First-principles data

Within GGA-PBEsol, Mg2Er (P63/mmc) is found to have a D(E) averaged from about 0.4 eV below to about 0.4 eV above EF of 2.351 states/eV per atom, a DOS spin polarization near EF of -65.97 % and a max. atomic spin moment ms of 2.423 μB. In the lab, it shows an ordered moment of 7.6 μB (for Er, 3.7 K, neutron powder diffraction).